Calculated properties

Within r²SCAN, BaCu₂Se₂ (I4/mmm) is found to have a mass per unit volume of 6.52 g/cm3, an energy relative to competing phases of 28 meV per atom and a cohesive energy of the solid of 4.00 eV per atom.
Within PBEsol, Heusler ScNi₂In is found to have a ρ_ph(300 K) along the most conductive axis of 14.06 μΩ cm, a resistivity anisotropy ρ_max/ρ_min of 1.00 and a square-wire resistivity ρ (w = 8 nm, T = 300 K) of 20.9 μΩ cm.
Within r2SCAN+rVV10, Na₂SrSbH (I4/mcm) is found to have a calculated smallest valence-to-conduction band separation at the same k-point of 0.88 eV.
Within r²SCAN, MnIrAl₂ (I4/mmm) is found to have a largest site-resolved magnetic moment of 3.33 μ_B, a magnetization of 0.00 T, a magnitude of the spin polarization at the Fermi level of 0.0 % and an E(lowest non-FM order) − E(FM) of -215 meV per magnetic atom.
NaLi3I4 (Pca21) was studied in r2SCAN, for one domain at 0 K, where its magnitude of the longitudinal piezoelectric coefficient d_33 along c equals 38.6 pC/N.
RbGeI3 (R3c) was studied in r²SCAN, where its atomic volume equals 44.4 A^3/atom. When RbGeI3 (Pm-3m) is measured, the volume is 43.07 Å³/atom (diffraction).
Mn₂FeH₂ (I4/mmm) was studied in r²SCAN, where its atomic volume equals 9.0 A^3/atom.
Within r²SCAN, CuBeSi (P4/nmm) is found to have an electron-phonon resistivity at 300 K of 8.0 μΩ cm.
AlWO₄ (C2/m) (gap: HSE06, wavelength: 589, thickness: 500) was studied in r2SCAN with spin-orbit coupling, by independent particles and with the shift to HSE06's gap, at 589 nm, where its refractive index at 589 nm including spin-orbit coupling (for photon energies below the direct gap) equals 2.43 and its optical birefringence at λ = 589 nm (spin-orbit interaction included, provided ħω is below the direct bandgap) equals 0.542.
Within r²SCAN, LiLuO₂ (R3̄m) (remark: without LO-TO splitting) is found to have a highest Γ-point phonon frequency of 518 1/cm.
Within HSE06, Zr(BO3)F (Pmma) is found to have a formation enthalpy of -3.20 eV per atom.
NaLiF₂ (P3m1) was studied in HSE06, where its calculated smallest valence-to-conduction band separation at the same k-point equals 8.56 eV.